1. B12Lu in Fm-3m: mBEEF calculated E_gap 0.00 eV [measured: band gap 0 eV (a metal, no gap)]
2. CaTiO3 in Imma: HSE06 cell parameter a 5.412 Å, b 7.589 Å, lattice parameter c 5.414 Å
3. AgO2Rb5Te in P4/mmm, neutral tellurium-on-silver antisite defect (Te_Ag), calculated in a cell of 36 atoms: r²SCAN+D3(BJ)-ATM calculated largest energy gap near the Fermi level 1.552 eV, calculated energy separation between the highest filled and lowest empty states 0.000 eV
4. N5Nb3TaV in Amm2, neutral nitrogen vacancy (Vac_N) (site 1 of 5), calculated in a cell of 50 atoms: r²SCAN mean radial displacement of the defect's first coordination shell (positive outward) 0.047 Å, largest host-atom relaxation distance 0.080 Å
5. B20 CoSi in P213, Mn substituting for Si, 1 in 16: PBEsol (remark: doubtful: the moment doesn't fit the electron count, so bands are partly filled on this k-mesh) net μ_spin per cell 3.22 μB, largest on-site spin moment 2.917 μB
6. (101)-oriented scheelite-type BiF4Li surface, 9.6 Å thick layer: LDA calculated E_gap 4.77 eV
7. (11-20)-oriented BaO3Sn surface in R-3, 11.4 Å thick layer: rigid-ion Morse (force field) surface energy 1.14 J/m^2
8. ScIn3GaN5 in R3m, Al substituting for In (site 1 of 3), 1 in 9: r²SCAN energy of substitution -2.95 eV
9. Ir3Pt in P4/mmm, (110) surface, 7.7 Å film: HSE06 work function Φ 5.70 eV
10. BaScSi in P4/nmm, Pb substituting for Si, 1 in 8: mBEEF (remark: doubtful: it includes the strain energy of another functional's geometry) energy of substitution -0.05 eV
11. Ti3Nb2C4 in C2/m: PET-OMat-S (machine-learned potential) (remark: without LO-TO splitting) ω_max(Γ) 683 cm-1
12. ordered Zn0.5Hg0.5Se in Cm: Stillinger-Weber (force field) transverse elastic wave velocity in the polycrystal 1.796 km s⁻¹, θD^el 204.3 K
13. (010)-oriented Al2CuISe3 surface in Cm, 7.8 Å thick layer: r²SCAN E_vac − E_VBM 5.24 eV
14. C3Hf5Sn2 in C2/m: r²SCAN+SOC density of electronic states g(E) within roughly 0.4 eV on either side of the Fermi level 0.263 states/eV per atom
15. AgAuBr4Cl2Cs2 in I4/mmm: HSE06 ΔHf -1.10 eV per atom
16. CuS2Sb in C2/c: PBEsol minimum nearest-neighbour distance 2.263 Å
17. Ir3Co4Ag in P2/m: LDA density of electronic states g(E) within roughly 0.4 eV on either side of the Fermi level 1.354 states/eV per atom, near-EF spin polarization -24.66 %, largest on-site spin moment 1.659 μB
18. AuBa2Ca in R3m: r²SCAN cell parameter a 4.511 Å, lattice parameter c 32.62 Å
19. Se5Te in C2, neutral tellurium vacancy (V_Te), calculated in a cell of 36 atoms: PBEsol mean radial displacement of the defect's first coordination shell (positive outward) -0.177 Å, largest host-atom relaxation distance 0.188 Å
20. AuPd2Zn6 in P-62m: r²SCAN density of electronic states g(E) within roughly 0.2 eV on either side of the Fermi level 0.290 states/eV per atom
21. (10-10)-oriented CaInMg surface in P-62m, 6.9 Å thick layer: PET-OMAD-S (machine-learned potential) surface energy 0.78 J/m^2
22. LiLa2AuO2Se2 in P-4m2, neutral Se-on-Au antisite, 32-atom cell: HLE16 net μ_spin per cell 1 μB, largest on-site spin moment 0.295 μB
23. AlC2Nb2W in P6_3mc, neutral tungsten-on-aluminum antisite defect (W_Al), 48-atom cell, μi = μi(pure element): vdW-DF2 (remark: doubtful: it includes the strain energy of another functional's geometry) defect formation enthalpy ΔHf 1.79 eV
24. Cu2K4RaRb5Sb4 in Cm, small pair separation: r²SCAN (remark: doubtful: the moment doesn't fit the electron count, so bands are partly filled on this k-mesh) net μ_spin per cell 1.494 μB, largest on-site spin moment 0.064 μB